Calculated properties

Task: estimate the revPBE result for cubic BaSnO3 [Pm-3m] (-1.5% uniaxial strain along [001], other dimensions held) (remark: doubtful: it includes the strain energy of another functional's geometry).
Answer: energy relative to the unstrained cell 4.883 meV/atom

Q: What does RPBE+U give for Al1 Fe1 La2 O6 [P4/mmm] (under 3 GPa)?
A: The theoretical band gap is 0.0 eV.

Q: What does SCAN give for L10 MnPd [P4/mmm] (strained +3% in shear between [100] and [001])?
A: The theoretical band gap is 0.0 eV.

Q: What does PBE give for ilmenite MnCoO3?
A: The net magnetic moment is 0.0 μB/atom.
When it is measured, the saturation moment per atom is 0.144 μB (ilmenite, extrapolated to 0 K and infinite field).

Task: estimate the PBE result for baddeleyite titanium(IV) oxide.
Answer: volume 10 Å³/atom
In the lab, it shows a volume of 8.68 Å³/atom (diffraction).

Q: What does revPBE give for a 2D sheet of tungsten(IV) sulfide (remark: without LO-TO splitting)?
A: The highest zone-center phonon frequency is 423 cm-1.

Task: estimate the PBE result for K1 Mg1 Sb1 [P4/nmm].
Answer: mean electron effective mass 0.28 m_e

Q: What does PBEsol give for Co1 Mo3 Ru3 [R3m] (-1.5% equibiaxial strain in (0001))?
A: The volume is 14 Å³/atom.